With revPBE+D3, we obtain for livingstonite HgSb4S8 a mean atomic volume of 22.4 Å^3/atom. Experimentally, HgSb4S8 (C2/c) has a volume of 24.64 Å³/atom (diffraction). With RPBE, we obtain for Er2CdS4 [Fd-3m, cubic] a mean atomic volume of 26.1 Å^3/atom. In the lab, it shows a volume of 24.42 Å³/atom (diffraction). With PBEsol, we obtain for Ti2InC MAX phase a mean atomic volume of 14.7 Å^3/atom. Calculations on parawollastonite-type CdSiO3 with r2SCAN+D3 yield a mean atomic volume of 12.6 Å^3/atom. Measurements on it find a volume of 12.62 Å³/atom (293 K, diffraction). With B3LYP, we obtain for rutile MgF2 a mean atomic volume of 11.1 Å^3/atom. Measurements on it find a volume of 10.87 Å³/atom (diffraction). Calculations on P-phase NaNbO3 [Pbcm, orthorhombic] with r2SCAN+rVV10 yield a mean atomic volume of 11.7 Å^3/atom. In the lab, it shows a volume of 11.88 Å³/atom (diffraction). With BLYP, we obtain for BaIn2O4 [P21/c] a mean atomic volume of 16.0 Å^3/atom. Experiment gives BaIn2O4 (P21/c) a volume of 14.68 Å³/atom (diffraction). With HSE06, we obtain for Fe2TiO4 [Imma] a mean atomic volume of 11.1 Å^3/atom. Measurements on Fe2TiO4 (Fd-3m) find a volume of 11.14 Å³/atom (diffraction). With HSE06+D3, we obtain for Pd(IO3)2 [Pbca, orthorhombic] a mean atomic volume of 14.4 Å^3/atom. Experimentally, it has a volume of 14.76 Å³/atom (293 K, diffraction). With r2SCAN, we obtain for LiGaS2 [Pna21] a mean atomic volume of 20.1 Å^3/atom. Measurements on it find a volume of 19.90 Å³/atom (diffraction). Calculations on orthorhombic perovskite TbScO3 with optB88-vdW yield a mean atomic volume of 12.4 Å^3/atom. Experimentally, it has a volume of 12.39 Å³/atom (diffraction). With r2SCAN+rVV10, we obtain for Rb2Cu2TiS4 [P4_2/mcm, tetragonal] a mean atomic volume of 22.5 Å^3/atom. Measurements on Rb2Cu2TiS4 (P42/mcm) find a volume of 22.95 Å³/atom (153 K, diffraction). With r2SCAN0, we obtain for ZrGeTe4 [Cmc21] a mean atomic volume of 31.2 Å^3/atom. As measured, it has a volume of 29.04 Å³/atom (150 K, diffraction). With HSE06+D3, we obtain for Sr(N3)2 [Fddd, orthorhombic] a mean atomic volume of 14.7 Å^3/atom. With r2SCAN0, we obtain for marcasite-type FeSe2 a mean atomic volume of 16.8 Å^3/atom. In the lab, it shows a volume of 16.48 Å³/atom (50 K, diffraction). With PBEsol, we obtain for bcc Cs a mean atomic volume of 108.3 Å^3/atom. In the lab, Cs (Im-3m) shows a volume of 110.45 Å³/atom (5 K, diffraction). Calculations on chalcostibite CuSbS2 [Pnma, orthorhombic] with vdW-DF-cx yield a mean atomic volume of 20.3 Å^3/atom. Experiment gives it a volume of 20.70 Å³/atom (diffraction). With BEEF-vdW, we obtain for Ba2ZnV2O8 [P21/c] a mean atomic volume of 16.1 Å^3/atom. Experiment gives it a volume of 15.12 Å³/atom (diffraction). Calculations on Co2Al5 [P6_3/mmc, hexagonal] with RPBE yield a mean atomic volume of 14.1 Å^3/atom. When Co2Al5 (P63/mmc) is measured, the volume is 13.67 Å³/atom (diffraction). Calculations on zircon LuVO4 with r2SCAN0 yield a mean atomic volume of 12.6 Å^3/atom. Measurements on it find a volume of 12.80 Å³/atom (298 K, diffraction). With PBE, we obtain for Bi2Hg3S2Cl8 [C2/m] a mean atomic volume of 28.6 Å^3/atom. Experiment gives it a volume of 26.40 Å³/atom (293 K, diffraction). Calculations on HgSO4 [Pmn21] with r2SCAN yield a mean atomic volume of 12.8 Å^3/atom. In experiments on HgSO4 (Pmn21), the volume is 12.65 Å³/atom (diffraction). Calculations on NaMgF3 [Pnma, orthorhombic] with HSEsol yield a mean atomic volume of 11.0 Å^3/atom. Measurements on NaMgF3 (Pnma) find a volume of 11.28 Å³/atom (diffraction). With PBE0, we obtain for orthorhombic As2O5 a mean atomic volume of 12.2 Å^3/atom. Experiment gives it a volume of 12.07 Å³/atom (diffraction). With HSE06, we obtain for Li2WO3(TeO3) [P2_1/c, monoclinic] a mean atomic volume of 12.3 Å^3/atom. Experimentally, Li2WO3(TeO3) (P21/c) has a volume of 12.21 Å³/atom (293 K, diffraction). Calculations on tetragonal KBH4 with revTPSS yield a mean atomic volume of 12.3 Å^3/atom. When it is measured, the volume is 12.01 Å³/atom (diffraction). With RPBE, we obtain for HgCl [I4/mmm, tetragonal] (remark: it relaxed far from the starting structure) a mean atomic volume of 45.0 Å^3/atom. In the lab, it shows a volume of 27.35 Å³/atom (diffraction). Calculations on D022 TaPd3 with r2SCAN+D4 yield a mean atomic volume of 15.1 Å^3/atom. Experiment gives it a volume of 15.01 Å³/atom (diffraction). Calculations on Cs3As [P6_3cm, hexagonal] with AM05 yield a mean atomic volume of 48.0 Å^3/atom. In experiments on Cs3As (P63cm), the volume is 46.77 Å³/atom (293 K, diffraction). Calculations on BaFe2Se3 [Pnma] with optB88-vdW yield a mean atomic volume of 24.0 Å^3/atom. As measured, it has a volume of 24.50 Å³/atom (5 K, diffraction). Calculations on PbBrF [P4/nmm] with HSE06+D3 yield a mean atomic volume of 21.6 Å^3/atom. In experiments on PbBrF (P4/nmm), the volume is 22.10 Å³/atom (diffraction). Calculations on SeCl4 [C2/c] with rVV10 yield a mean atomic volume of 26.4 Å^3/atom. In experiments on it, the volume is 27.18 Å³/atom (diffraction).